Computed values

- NaLaZr2O6 in P4/mmm, at 4 GPa: SevenNet-0 (machine-learned potential) volume 14.1 Å³ per atom
- C15 LuFe2 in Fd-3m, spins alternating (001) planes: LDA (VWN) density of states within about 0.2 eV of the Fermi level 1.741 states/eV per atom, largest spin moment on one atom 1.118 μB [observed: LuFe2 (Fd-3m): ordered moment 1.67 μB (for Fe, polarized neutron scattering)]
- γ-magnesium orthogermanate, -1% biaxial strain in the (110) plane: rigid-ion Morse (force field) volume 10.2 Å³ per atom [observed: unstrained Mg2GeO4 (Fd-3m): volume 10.01 Å³/atom (diffraction)]
- CsLaMoO5 in P4/nmm: PET-MAD-S 1.6 (machine-learned potential) elastic constant C44 2.68 GPa, Poisson's ratio (Hill average) 0.361
- rutile-type PdF2 in P42/mnm: MACE-MPA-0 (machine-learned potential) volume 14.6 Å³ per atom [observed: volume 13.87 Å³/atom (diffraction)]
- Hg2SSe in P3m1, +1% biaxial strain in the (0001) plane: DFT (PBEsol) computed band gap 0.00 eV
- PbSrTi2O6 in P4mm: MACE-MPA-0 (machine-learned potential) volume 12.6 Å³ per atom
- TiSe2 in P-3m1, on the lattice of HfSe2: rev-vdW-DF2 (remark: doubtful) density of states within about 0.2 eV of the Fermi level 0.263 states/eV per atom
- Ba2HgFeS4 in P4/mmm, -1% biaxial strain in the (110) plane: HSEsol computed band gap 0.00 eV
- ErScC4 in Pmmm: PET-OMat-S (machine-learned potential) lowest optical phonon at the zone centre (negative if imaginary) -186.3 cm⁻¹
- CeCuBi in F-43m, on the lattice of CePdBi: DFT (PBE) computed band gap 0.00 eV
- Na2Sb4O11 in R-3c, +2% biaxial strain in the (10-10) plane: hybrid DFT (HSE06) computed band gap 2.44 eV
- Mo4Al2CN in P-3m1: SevenNet-l3i5 (machine-learned potential) elastic constant C44 68.17 GPa, Poisson's ratio (Hill average) 0.354, longitudinal speed of sound in a polycrystal 5.922 km/s, transverse speed of sound in a polycrystal 2.812 km/s, elastic Debye temperature 397.8 K
- GeSSe in P3m1: DFT (PBEsol) (remark: doubtful: it includes the strain energy of another functional's geometry) formation energy -0.20 eV per atom
- CrTaNbC3 in Amm2, spins ferromagnetic: DFT (PBEsol) largest spin moment on one atom 1.941 μB
- Ge5Si3 in R3m, +0.75% uniaxial strain along [0001]: DFT (PBEsol) hole mass (harmonic mean over directions) 0.110 m_e
- ScY2AlO6 in R3: SevenNet-l3i5 (machine-learned potential) (remark: without LO-TO splitting) highest zone-center phonon frequency 627 cm⁻¹
- CoCl2 (cobalt dichloride), atomically thin sheet, -1.5% uniaxial strain along a shortest lattice vector: PW91 electron affinity 6.06 eV
- CuTaS3 in Pnma: DFT (PBEsol) mean electron effective mass 0.81 electron masses
- K2SnGeCl6 in P4/mmm, at 8 GPa: DFT (PBEsol) lattice constant a 5.000 Å, lattice constant c 9.971 Å, density 3.212 g/cm³, mean distance to the nearest neighbour 2.663 Å, shortest distance from Cl to its first shell of neighbours 2.415 Å, longest distance from Cl to its first shell of neighbours 2.571 Å
- ZrTaNb4N6 in C2/m, at 5 GPa: r²SCAN+rVV10 computed band gap 0.00 eV
- CdZnSSe in P3m1, +2.4% biaxial strain in the (0001) plane: PBE+D4 (remark: without LO-TO splitting) highest zone-center phonon frequency 304 cm⁻¹
- Sn2TiTaO6 in Pmm2, +1% biaxial strain in the (001) plane: DFT (PBEsol) density of states within about 0.2 eV of the Fermi level 0.346 states/eV per atom, energy relative to the unstrained cell 2.280 meV/atom, mean in-plane stress, positive in tension 3.189 GPa
- SrSnTi2O6 in P4/mmm: DFT (PBE) computed band gap 1.55 eV
- ZrSn2GeSi2N8 in Pm, -1.5% uniaxial strain along [001]: MACE-MPA-0 (machine-learned potential) energy relative to the unstrained cell 1.208 meV/atom, uniaxial stress, positive in tension -1.756 GPa
- TiMoN in P3m1: DFT (PBEsol) volume 12.0 Å³ per atom
- LaRu2BiO6 in R32: DFT (PBEsol) net magnetic moment 0.20 μB per atom
- ScGe2SbSe5 in P3m1: DFT (LDA) hole mass (harmonic mean over directions) 0.717 m_e
- TeO2 in P42/mnm: DFT (PBEsol) density 6.141 g/cm³, mean distance to the nearest neighbour 2.156 Å, lattice constant a 5.047 Å, lattice constant c 3.389 Å, shortest distance from Te to another atom 2.156 Å [observed: a = 4.799, c = 3.778 Å (diffraction); TeO2 (phase not stated): density 5.91 g/cm³ (one of two forms listed, form not named)]
- YInGa2O6 in R3: PBEsol0 computed smallest direct gap 4.991 eV
- Ge2SiN4 in Imma, -3% biaxial strain in the (001) plane: DFT (PBE) longest distance from Ge to its first shell of neighbours 2.030 Å, strain normal to the (001) plane 2.456 %
- Pt2SnSi in Pmn2_1, -2% biaxial strain in the (001) plane: PET-OMAD-S (machine-learned potential) volume 16.6 Å³ per atom